First-principles data

r²SCAN run on hexagonal niobium diboride finished: ρ(300 K) = 9.8 micro-ohm cm; vs experimental value: resistivity = 12 μΩ cm (298 K, probably sintered sample)
MS2 run on gallium arsenide (GaAs), under biaxial strain of +3% in the (111) plane, other dimensions fixed finished: theoretical minimum direct band gap = 0.383 eV; vs experimental value: unstrained GaAs (sphalerite, F-43m): band gap = 1.43 eV (at Γ)
r²SCAN run on cubic ZnCuN (space group F-43m, #216) finished: calculated density = 7.253 g/cm^3, mean nearest-neighbor separation = 2.199 angstrom, lattice parameter a = 5.077 angstrom, mean bond length between the Cu site and its 4 nearest neighbours = 2.199 angstrom
PET-OMAD-S (machine-learned potential) run on tetragonal ordered Zr0.5Ti0.5C (space group P4/mmm, #123) finished: K_0 = 224 GPa
r²SCAN run on orthorhombic TiHfN (space group Pmn2_1, #31) finished: atomic volume = 13.8 Å3/atom
GGA-PBEsol run on cubic potassium fluoride (KF) (space group Fm-3m, #225) finished: Poisson's ratio (Voigt–Reuss–Hill average) = 0.274, isotropic aggregate V_P = 4.761 km/s, transverse elastic wave velocity in the polycrystal = 2.659 km/s, Debye temperature (elastic) = 333.2 K; vs experimental value: Poisson's ratio = 0.275 (isotropic average of measured elastic constants), longitudinal speed of sound = 4.651 km/s (rock salt, 298 K, Hill average of single-crystal constants, ultrasonic pulse), transverse speed of sound = 2.549 km/s (rock salt, 300 K, Hill average of single-crystal constants, ultrasonic pulse), Debye temperature = 336 K (calorimetric, low-temperature limit)
r²SCAN run on CoAgAl2 (space group Fm-3m) finished: theoretical E_g = 0.00 eV
r²SCAN run on palladium (Pd) finished: electron-phonon coupling parameter = 0.392, electron mean free path at 300 K = 7.859 nm
revPBE run on B11 TiAg (space group P4/nmm), +3% biaxial strain in the (001) plane finished: atomic volume = 18.4 Å3/atom; vs experimental value: unstrained TiAg (P4/mmm): volume = 17.17 Å³/atom (diffraction)
GGA-PBEsol run on GeSiC2 (space group P-4m2), -1% uniaxial strain along [001] finished: atomic volume = 11.0 Å3/atom
AM05 run on silver (Ag), under an applied pressure of 1.5 GPa (remark: doubtful) finished: mean density of states in a window of roughly ±0.2 eV centred on E_F = 0.261 states/eV per atom
GGA-PBEsol run on tetragonal ordered Cd0.5Zn0.5S (space group P-4m2, #115) finished: theoretical E_g = 1.37 eV